First-principles data

ScSbSe in P4/nmm, tetragonal by DFT (LDA) -> volume 23 Å³/atom
ZnIrTi4 in P4/mmm, tetragonal by optB88-vdW -> volume 16 Å³/atom
RbSe in Immm, orthorhombic by DFT-r2SCAN -> volume 42 Å³/atom
PtAg3 in Pm-3m, -1% uniaxial strain along [001] by DFT-HSE06 -> volume 17 Å³/atom
AlKO2 in P-3m1, trigonal by DFT (LDA) -> volume 11 Å³/atom; vs measured: AlKO2 (Pbca): volume 14.35 Å³/atom (diffraction)
Ta2Ru in P4/mmm by DFT-HSE06 -> volume 16 Å³/atom
VS2 in R3m, rhombohedral by r2SCAN+rVV10 -> volume 18 Å³/atom
Ni2MoSi2 in P4/mbm, tetragonal by DFT-PBEsol -> volume 12 Å³/atom